First-principles data

| crystal | symmetry | system | experimental value | theory | computed lowest direct band-gap energy E_dir [eV] |
|---|---|---|---|---|---|
| ordered Sc0.75Al0.25N | R-3m, No. 166 | +1.5% biaxial strain in the (10-10) plane | - | PBEsol | 1.359 |
| Be1 S4 Zn3 | P3m1, No. 156 | - | - | PBE0@PBE | 4.650 |
| Ca3SnI8 | P3m1 | - | - | LDA | 2.115 |
| ordered Hf0.5Zr0.5NiSn | R3m, No. 160 | -2% uniaxial strain along [0001] | - | GW (G0W0 from PBE) | 1.079 |
| HfZrO4 | P-4m2 | - | - | HSE06 | 5.991 |
| Bi1 Cs1 Se1 Te1 | Pmm2, No. 25 | - | - | LAK | 0.791 |
| Cd1 Cl1 H1 O1 | P63mc, No. 186 | - | - | PBEsol | 2.425 |
| CsI | Fm-3m | - | CsI (B2 (CsCl-type), Pm-3m): band gap = 6.3 eV | GW (G0W0 from PBE) | 5.950 |
| t-hafnium oxide | - | - | HfO2 (monoclinic, P21/c): smallest direct gap = 5.61 eV (powder, 300 K, diffuse reflectance) | mBJ | 6.316 |
| Al1 As3 Ga1 In1 | P3m1, No. 156 | - | - | PBE0 | 1.703 |
| ordered W0.75Mo0.25O3 | P4, No. 75 | -3% biaxial strain in the (001) plane | - | r²SCAN+rVV10 | 1.391 |
| Sn2ZrPtS4Se4 | - | sheet | - | PBE0@PBE | 1.912 |
| La3 O6 Y1 | R-3, No. 148 | -3% biaxial strain in the (0001) plane, other dimensions held | - | HSE06@PBE | 5.729 |
| RuO4 | C2/c | -1.5% biaxial strain in the (100) plane | - | HSEsol | 3.520 |
| Bi1 Hf2 K1 O6 | Pmm2, No. 25 | +3% uniaxial strain along [010], other dimensions held | - | HSE06@PBE | 4.704 |
| hexagonal perovskite cesium magnesium chloride | - | -1.2% biaxial strain in the (0001) plane | unstrained CsMgCl3 (P63/mmc): band gap = 8.5 eV | HSE06@PBE | 6.522 |